formula & symmetry & system & functional & result & expt. \\
\hline
Sr₂AsF & Cmcm & - & r2SCAN & magnetization M 0.0 μ_B/atom & - \\
MgGe(OH)6 & P1 & - & r²SCAN+U+rVV10 & mass per unit volume 3.30 g cm⁻³ & - \\
CaZr(BO₃)₂ & R3̄c & - & PBEsol, harmonic & softest optical mode frequency at q = 0 in GGA-PBEsol (negative if unstable) 56 cm^-1; ω_max(Γ) (PBEsol, no NAC) 1227 cm^-1; lowest phonon frequency at cell-doubling q-points (PBEsol, negative if imaginary) 39 cm^-1; most negative phonon frequency (PBEsol, 0 if no imaginary modes) 0 cm^-1; ω_max (PBEsol phonons) 1370 cm^-1; centroid of the PBEsol phonon density of states 503 cm^-1 & - \\
SbSCl₉ & C2/m & - & r²SCAN+D4 & mass per unit volume 2.45 g cm⁻³; ΔE vs. competing phases -45 meV/atom & - \\
KRuP & P2₁3 & - & r²SCAN+rVV10 & atomic volume 22 Å^3/atom & - \\
Cs₂LaReO₆ & Fm3̄m & - & r2SCAN & atomic volume 16 Å^3/atom & - \\
Lu6NiIn2 & Immm & no spin & r2SCAN & atomic volume 25 Å^3/atom & - \\
Mn2CoGe & Imm2 & - & r2SCAN & magnetization M 0.0 μ_B/atom & Mn2CoGe (F-43m): saturation moment per atom 0.7475 μB (polycrystal, 5 K, SQUID) \\
K2PtAs2 & Cmcm & - & HSE06 & theoretical electronic band gap 0.8 eV & - \\
NiWTe & P21/m & - & PBE & formation energy per atom 0.0 eV/atom & - \\
HgGaCl4 & C2/m & - & rev-vdW-DF2 & magnetization M 0.0 μ_B/atom & - \\
K₇Au₂O₃I₃ & Amm2 & - & r2SCAN & atomic volume 28 Å^3/atom & - \\
CdTiO₃ & R3c & - & HSE06 & theoretical minimum direct energy gap 4.10 eV & CdTiO3 (Pnma): band gap 2.8 eV (powder, diffuse reflectance) \\
Ta₂NbB₃S₂ & P3m1 & - & r²SCAN+rVV10 & atomic volume 14 Å^3/atom & - \\
LiCuNbBr₇ & C2/m & - & r²SCAN+rVV10 & magnetization M 0.0 μ_B/atom & - \\
PbHfF₇ & P1 & - & r2SCAN & mass per unit volume 6.29 g cm⁻³; E_coh per atom 4.95 eV/atom & - \\
LiBH4 & Fdd2 & - & HSE06 & magnetization M 0.0 μ_B/atom & - \\
HoThSe₂ & R3̄m & - & r2SCAN & shear modulus of elasticity 42.3 GPa; elastic modulus 110 GPa & - \\
Sr₃Fe₂O₅Cl₂ & I4/mmm & - & r²SCAN+rVV10 & maximum local magnetic moment 3.59 μB; μ0M 0.00 T & ordered moment 4.4 μB (for Fe, neutron powder diffraction at low temperature) \\
Mg₂PtCuIn₂ & Fdd2 & - & PBE & mass per unit volume 7.62 g cm⁻³; ΔE vs. competing phases 32 meV/atom; E_coh per atom 3.11 eV/atom; DOS(EF) 0.41 per eV per atom & - \\
Cr2H(NH2)5 & P1 & - & r2SCAN & mass per unit volume 1.95 g cm⁻³; ΔE vs. competing phases 11 meV/atom; E_coh per atom 3.55 eV/atom & - \\
HgAs₂ & P3̄m1 & - & r²SCAN+D4 & theoretical electronic band gap 0.5 eV & - \\
KYCd₂Te₄ & C2/m & - & HSEsol & magnetization M 0.0 μ_B/atom & - \\
KBF4 & I-4 & - & PBE & mass per unit volume 2.25 g cm⁻³; ΔE vs. competing phases 30 meV/atom; E_coh per atom 4.95 eV/atom & KBF4 (orthorhombic, Pnma): density 2.498 g/cm³ (293 K) \\
Rb₂Lu₃SbS₄ & R3̄m & - & r2SCAN & magnetization M 0.0 μ_B/atom & - \\
La₂PdPtBi₂ & R3m & - & HSE06 & theoretical minimum direct energy gap 0.21 eV; mass per unit volume 10.05 g cm⁻³; ΔE vs. competing phases 0 meV/atom & - \\
Cs₃YSb₂ & Ibam & - & r2SCAN & mass per unit volume 3.95 g cm⁻³; ΔE vs. competing phases -16 meV/atom; E_coh per atom 2.71 eV/atom & - \\
Tl₃TaSe₄ & I4̄3m & - & r²SCAN+rVV10 & fraction of thallium s states at the valence band edge 16 % & - \\
Pt4SbSe3 & P-42m & - & r2SCAN & mass per unit volume 10.39 g cm⁻³; E_coh per atom 4.32 eV/atom; DOS(EF) 0.743 per eV per atom & - \\
LuPaO₄ & P4/mmm & - & r2SCAN & mass per unit volume 10.34 g cm⁻³; E_coh per atom 7.62 eV/atom & - \\
CsCoBr₃ & P6₃/mmc & - & r²SCAN+U+rVV10 & magnetization M 0.0 μ_B/atom & - \\
NiPdH₂ & P4/mmm & double counting: fixed, kelvin: 600 & PBEsol+DMFT at 600 K with a fixed double counting & magnetic-ion character at the poorer band edge in DMFT, set to 0 if gapless or if a wide band determines the gap 0.0 % & - \\